Computed values

[r²SCAN+U] LiMn4CrO6 [C2]: density = 5.07 g/cm³, energy above competing phases = 39 meV/atom
[PBE] H3B7O9 [#146]: density = 0.73 g/cm³, cohesive energy = 5.99 eV/atom
[PBE] FeTc2Si [#225]: density = 8.92 g/cm³, energy above competing phases = -5 meV/atom, cohesive energy = 6.10 eV/atom, states at Fermi level = 0.63 per eV per atom
[r2SCAN] NbAu2Se2 [#44]: net magnetic moment = 0.00 μB per atom
[HSE06] CuTlS [#198]: calculated least direct gap = 1.93 eV, calculated band gap with spin-orbit coupling = 1.51 eV
[r2SCAN] Th2LaPS4 [#26]: net magnetic moment = 0.00 μB per atom
[r²SCAN+U, with Yb³⁺ and U = 5 eV] Bi2YbO4Cl [#123], U: 5, valence: 3: position of the highest filled 4f level by r2SCAN+U = -3.4 eV, position of the lowest empty 4f level by r2SCAN+U = 2.7 eV
[r2SCAN] LiCaH3 [R-3c]: net magnetic moment = 0.00 μB per atom
[PBE] Ir2FeMn [#123]: net magnetic moment = 0.00 μB per atom
[r2SCAN] Al3BO6 [#31]: density = 3.73 g/cm³, cohesive energy = 6.48 eV/atom
[PBE] monoclinic Cr5Te8: net magnetic moment = 1.10 μB per atom [measured: CrTe1.6 (alloy, C2/m): saturation moment per atom = 0.9231 μB (saturation magnetization)]
[PBE] GaCuSc [#62]: volume = 16.8 Å³ per atom
[r2SCAN] Cu11Cs14O13 [#5]: density = 4.51 g/cm³, energy above competing phases = 28 meV/atom, cohesive energy = 3.42 eV/atom
[r²SCAN+rVV10] Hf2TeBr6 [#12]: density = 5.54 g/cm³, energy above competing phases = 31 meV/atom, cohesive energy = 4.19 eV/atom
[r2SCAN] MnK2I6 [#14]: formation energy = -0.99 eV per atom
[r2SCAN] GaPt2USi [#129]: volume = 18.0 Å³ per atom
[r²SCAN+U] titanite-type MnSi2O5: largest atomic moment = 4.19 μB, magnetisation = 0.00 T, lead of parallel spins over the best other order = -3 meV per magnetic atom
[HSE06] SmMnO3 [P63cm] (remark: 4f levels left out): calculated least direct gap = 2.56 eV
[r²SCAN+rVV10] Sn2ThTe4 [#122]: density = 7.28 g/cm³, energy above competing phases = 75 meV/atom, cohesive energy = 4.03 eV/atom
[PBE] IrSb2 [#205]: net magnetic moment = 0.00 μB per atom
[PBE] sulvanite-type TaCu3Se4: calculated least direct gap = 2.05 eV
[DD-r²SCANH] MgK2C4 [#122]: excess of the least direct gap over the band gap by DD-r2SCANH = 0.08 eV
[r²SCANh] CsTaO3 [Pm-3m]: formation energy = -2.61 eV per atom
[r2SCAN] Re2CeB6 [#71]: bulk modulus = 274 GPa